First-principles data

compound & space group & case & functional & volume [Å³ per atom] & lab value \\
\hline
V$_{4}$TcAs$_{4}$ & No. 87 & - & r²SCAN & 15.5 & - \\
LiAgTe & No. 129 & - & HSEsol & 21.4 & - \\
ordered Hf$_{0.5}$Zr$_{0.5}$N & No. 194 & NSP calculation & r²SCAN & 11.8 & - \\
Li5AgS3 & Imm2 & - & r²SCANh & 16.1 & - \\
NdPtGe & No. 109 & - & PBE & 22.5 & - \\
Cs2MnI4 & I-42m & - & r²SCAN+rVV10 & 46.1 & - \\
ErCuS$_{2}$ & No. 62 & - & r²SCAN & 20.2 & volume 20.58 Å³/atom (diffraction) \\
BaSr$_{3}$Nb$_{2}$Mo$_{2}$O$_{12}$ & No. 81 & - & r²SCAN & 13.2 & - \\
SrCuSi$_{3}$ & No. 107 & - & r²SCAN & 17.9 & - \\
Cs$_{4}$BiO$_{3}$I & No. 156 & - & r²SCANh & 34.9 & - \\
strontium bromide iodide & No. 62 & - & vdW-DF3-opt2 & 37.3 & - \\
CsCrF3 & P4/mbm & - & PBE & 18.3 & - \\
CsRbGeF$_{6}$ & No. 156 & - & HSE06 & 18.5 & - \\
KNaV2O6 & C2/c & - & r²SCAN+rVV10 & 14.5 & volume 15.07 Å³/atom (296 K, diffraction) \\
U$_{3}$BN & No. 63 & - & r²SCAN+rVV10 & 16.8 & - \\
CaRh$_{2}$Zn$_{3}$ & No. 191 & - & r²SCAN & 16.9 & - \\
CrMnAs$_{2}$ & No. 31 & - & PBE & 14.8 & - \\
NaMn$_{4}$O$_{8}$ & No. 84 & - & HSE06 & 10.6 & - \\
LiIrO$_{3}$ & No. 70 & - & r²SCAN & 11.1 & - \\
LiBiTe2 & Fd-3m & - & r²SCAN+rVV10 & 29.3 & - \\
Sc$_{2}$RuAl$_{3}$ & No. 194 & - & r²SCAN & 17.1 & - \\
Mn$_{3}$Cu$_{4}$Be$_{2}$Bi & No. 129 & - & r²SCAN+rVV10 & 13.8 & - \\
BaAu$_{2}$Se$_{2}$ & No. 69 & - & r²SCAN+rVV10 & 26.1 & - \\
Co$_{2}$H$_{3}$ & No. 12 & - & r²SCAN & 6.1 & - \\